| compound | symmetry | functional | result | experiment |
|---|---|---|---|---|
| orthorhombic GaBiS4 | Cmmm | DFT (PBEsol) | energy of formation -0.05 eV per atom | - |
| tetragonal BeInAlSe4 | I-4 | r²SCAN+rVV10 | volume 23.8 Å³ per atom | - |
| orthorhombic Sc2SiGe | Amm2 | HSE06 hybrid DFT | lowest optical phonon at the zone centre (negative if imaginary) 153.1 cm⁻¹ | - |
| brownmillerite-type Sr2In2O5 | - | DFT (PBEsol) | volume 15.4 Å³ per atom | volume = 15.46 Å³/atom (diffraction) |